First-principles data

Calculations on V2NiB2 in Immm with r2SCAN yield a density of 6.53 g/cm³, an energy above competing phases of 68 meV/atom, a cohesive energy of 5.95 eV/atom and a states at Fermi level of 0.54 per eV per atom. With HSE06, we obtain for K3BaCu7S6 in C2/m a calculated least direct gap of 1.16 eV. Calculations on Cu3Cl4 in P21/c with r2SCAN yield a density of 3.80 g/cm³, a cohesive energy of 3.06 eV/atom and a states at Fermi level of 0.322 per eV per atom. With r2SCAN, we obtain for NaSiBO4 in Pc (no spin) a volume of 10.7 Å³ per atom. As measured, NaSiBO4 (P63) has a volume of 10.25 Å³/atom (diffraction). Calculations on Ca2TiRuO6 in P21/c with r2SCAN yield a formation energy of -2.76 eV per atom. Calculations on RbAu2As in Pnma with r2SCAN yield a density of 6.63 g/cm³, an energy above competing phases of 14 meV/atom and a cohesive energy of 3.00 eV/atom. Calculations on hexagonal GaS with r²SCAN+rVV10 yield a volume of 21.6 Å³ per atom. As measured, GaS (P63/mmc) has a volume of 21.57 Å³/atom (diffraction). Calculations on TiTe3 in Cmcm with rev-vdW-DF2 yield a formation energy of -0.46 eV per atom. With r2SCAN, we obtain for NaAg3Se2 in C2/m a volume of 22.6 Å³ per atom. Calculations on CaRuSi in P4/nmm with r²SCAN+rVV10 yield a volume of 19.8 Å³ per atom. Calculations on MnF4 in I41md with r2SCAN yield a formation energy of -2.57 eV per atom. When MnF4 (phase not stated) is measured, the formation enthalpy is -1108 kJ/mol (298 K). With HSE06, we obtain for TlYTe2 in P63/mmc a calculated least direct gap of 2.15 eV.